CuI (copper(I) iodide) in P4/nmm, no. 129
functional: optB88-vdW
volume: 27.1 Å³/atom
measured: CuI (F-43m): volume 27.74 Å³/atom (diffraction)

WSiGeO6 in P2, no. 3
functional: DFT (LDA)
computed band gap: 0.43 eV

Cu3Ag3Sn2 in P4mm
functional: DFT-PBE
formation energy: 0.08 eV/atom

intermetallic AgNi2In in F-43m, no. 216
functional: DFT-PBEsol
volume: 14.3 Å³/atom

NaInTe2 in I4/mcm, at 1 GPa
functional: PBEsol+D3(BJ)
computed smallest direct gap: 0.718 eV

Hg2SeTe in R-3m
functional: DFT-PBEsol
volume: 25.0 Å³/atom

beryllium gadolinium chromium sulfide BeGd3CrS7 in P63, no. 173
functional: PBE+U
magnetic moment: 0.00 μB/atom

Ba2LiScO4 in P4/mmm, +1% biaxial strain in the (001) plane
functional: rigid-ion Morse (force field)
energy relative to the unstrained cell: 1.573 meV/atom
mean in-plane stress, positive in tension: 1.366 GPa

tantalum vanadium nitride Ta2VN3 in P3, no. 143
functional: DFT-PBEsol
volume: 10.6 Å³/atom

cubic barium titanate, +1% strain applied along the [110] axis
functional: DFT-PBEsol
volume: 12.7 Å³/atom
measured: unstrained BaTiO3 (Pm-3m): volume 13.14 Å³/atom (298 K, diffraction)

intermetallic SrCd in R-3m, no. 166
functional: DFT-PBEsol
remark: doubtful
lattice constant c: 12.69 Å

GeBi2Se2Te2 in Imm2, no. 44
functional: PET-OMAD-S (machine-learned potential)
remark: without LO-TO splitting
highest zone-center phonon: 202 cm-1

Pt4GeSi3 in Cmc21, no. 36, biaxial ε_∥ = +0.5%, (001) plane
functional: DFT-r2SCAN
volume: 15.5 Å³/atom

ZrSiC2 in R3m, no. 160
functional: DFT (LDA)
hole mass (harmonic mean over directions): 0.737 m_e

BiNaSSe in I41md, no. 109
functional: DFT-PBE
formation energy: -0.71 eV/atom

copper indium aluminum oxide Cu2InAlO4 in P2/m, no. 10
functional: DFT-PBEsol
hole mass (harmonic mean over directions): 1.123 m_e
shear modulus (Hill average): 54.74 GPa
Young's modulus (Hill average): 146.9 GPa
Poisson's ratio (Hill average): 0.342
longitudinal speed of sound in a polycrystal: 6.229 km/s